First-principles data

cupric ferrite in Cm, monoclinic; r2SCAN meta-GGA; V/N 10.4 Å3/atom
Rh2MnSi in Fm-3m; DFT (PBE); net magnetization 1.18 μ_B/atom
Co3Ga2Sn in P-6m2, hexagonal; r2SCAN meta-GGA; D_calc 7.80 g/cm^3; ΔE vs. competing phases 46 meV/atom; atomization energy per atom 3.93 eV per atom; density of states at the Fermi level 0.50 per eV per atom
YNiC2 in Amm2; r2SCAN meta-GGA; D_calc 5.88 g/cm^3; ΔE vs. competing phases -69 meV/atom; atomization energy per atom 6.44 eV per atom; density of states at the Fermi level 0.27 per eV per atom
Nb3Mo3Si2 in R32, rhombohedral; r2SCAN meta-GGA; net magnetization 0.00 μ_B/atom
HoPd4Au2Hg in I4/mmm, tetragonal; vdW-DF3-opt2; ΔHf -0.55 eV per atom
WSeS in R-3m; r²SCAN+rVV10; theoretical smallest direct band-gap energy Eg,dir 1.84 eV; vs lab value: WSeS (alloy, P63/mmc): optical gap 1.77 eV (1 layer, micro-photoluminescence peak)
perovskite potassium trifluoronickelate in Pm-3m, cubic; r²SCAN, under hydrostatic pressure; hydrostatic bulk modulus 86 GPa
Cr4AlGeC2 in P-6m2, hexagonal; r2SCAN meta-GGA; D_calc 5.81 g/cm^3; density of states at the Fermi level 0.54 per eV per atom
LiGeCl3 in R3c, rhombohedral; HSE06 hybrid DFT; theoretical band gap 4.36 eV
cobalt(IV) oxide in I4/m, tetragonal; r2SCAN meta-GGA; B0 155 GPa
KCu2TaS4 in Ama2; r²SCAN+rVV10; V/N 22.9 Å3/atom
copper diphosphide in P2_1/c, monoclinic; HSE06 hybrid DFT; theoretical band gap 1.54 eV; vs lab value: band gap 1.55 eV (optical absorption edge at room temperature)
Ba2CrNbO6 in R-3m; r2SCAN meta-GGA; net magnetization 0.00 μ_B/atom
LiCoP2O7 in P1, triclinic; r²SCAN+U; V/N 10.4 Å3/atom
Ba2NiRuO6 in C2/m; r²SCAN+U; V/N 13.5 Å3/atom